We ran r²SCAN on La4CON2 (R-3m) and found that its E_f is -1.6 eV per atom.
We ran r²SCAN on Hg2GeTe4 (I-4) and found that its E_f is -0.1 eV per atom.
When ZnGa4Se5 (P-3m1) is calculated with r²SCAN, the G-modulus is 14 GPa and the Young's modulus is 35 GPa.
We ran r²SCAN on Ba2SrOs3Ir3B6 (F222) and found that its E_f is -0.4 eV per atom.
In the lab, PbTiO3 (tetragonal perovskite, P4mm) shows a highest zone-centre phonon of 626.8 cm⁻¹ (ceramic, 300 K, unpolarised Raman). We ran r2SCANh on PbTiO3 (R-3) (remark: without LO-TO splitting) and found that its highest Γ-point phonon frequency is 712 cm-1.
When Sc2BiTe (Pbcm) is calculated with r2SCAN+rVV10, the D_calc is 6.71 g/cc, the ΔE vs. competing phases is -16 meV/atom, the cohesive energy is 4.50 eV per atom and the N(E_F) is 0.49 per eV per atom.
When Fe2AlGe2 (P3m1) is calculated with r2SCAN+rVV10, the frequency increase Δω of the highest Raman mode on a linear contraction of 1% is 16.3 cm-1.
We ran HSE06 on Cu4GeO4 (I41/a) (temperature: 300) and found that its BTE-calculated κ_latt in the direction of easiest heat flow at 300 K (DFT-HSE06) is 5.62 W m⁻¹ K⁻¹, its average isotopically pure lattice thermal conductivity at 300 K (BTE, HSE06) is 4.14 W m⁻¹ K⁻¹, its 4ph share of the total scattering rate of heat-carrying phonons at 300 K (HSE06 phonon BTE) is 15.6 %, its phonon mean free path at 50% cumulative lattice thermal conductivity at 300 K (BTE, HSE06) is 27.6 nm, its aa component of the lattice thermal conductivity tensor at 300 K (phonon Boltzmann equation, DFT-HSE06) is 5.62 W m⁻¹ K⁻¹ and its lattice thermal conductivity along the b axis at 300 K from the Boltzmann transport equation with HSE06 is 5.62 W m⁻¹ K⁻¹.
We ran r2SCAN+rVV10 on Tl2Pb2ZrTe5 (P41) (temperature: 300) and found that its phonon thermal conductivity κ_ph in the direction where it is highest, from the Boltzmann equation with r2SCAN at 300 K is 0.75 W m⁻¹ K⁻¹, its lattice contribution to the thermal conductivity at 300 K (directional average, single isotope per element, r2SCAN + BTE) is 0.68 W m⁻¹ K⁻¹, its four-phonon contribution to the total scattering rate of heat-carrying phonons at 300 K (BTE, r2SCAN) is 12.6 %, its thermal-conductivity-weighted median phonon mean free path at 300 K from r2SCAN BTE calculations is 22.0 nm, its r2SCAN phonon thermal conductivity in the a direction at 300 K from Boltzmann transport theory is 0.64 W m⁻¹ K⁻¹ and its BTE-calculated b-direction phonon thermal conductivity κ_ph at 300 K in r2SCAN is 0.64 W m⁻¹ K⁻¹.
When MgBe4Se5 (Cmc21) is calculated with r2SCAN+rVV10, the D_calc is 4.06 g/cc, the ΔE vs. competing phases is 41 meV/atom and the cohesive energy is 4.10 eV per atom.
We ran HSE06 on AgMg2AlSe4 (I-42m) and found that its calculated minimum direct band gap is 2.95 eV and its calculated band gap with SOC is 2.88 eV.
We ran r2SCAN+U on Bi2FeGaO6 (P1) and found that its G-modulus is 46 GPa and its Young's modulus is 116 GPa.
We ran PBEsol on the La2MgSiO6(11-20) surface (R-3) (remark: may be polar) and found that its surface formation energy is 2.4 J m⁻².
We ran r2SCAN+rVV10 on Ca4CoHf5Ti5SbO28 (P1) and found that its G-modulus is 98 GPa and its Young's modulus is 249 GPa.
We ran r²SCAN on La2PdThO6 (P4/mmm) and found that its D_calc is 7.99 g/cc, its ΔE vs. competing phases is 35 meV/atom and its cohesive energy is 6.72 eV per atom.
When Li22Cu7Ge7Te4 (R3m) is calculated with r2SCAN+rVV10, the polarization-dependent reflectance difference (633 nm) is 24 points and the red-green coordinate a* minus yellow-blue coordinate b* is 45.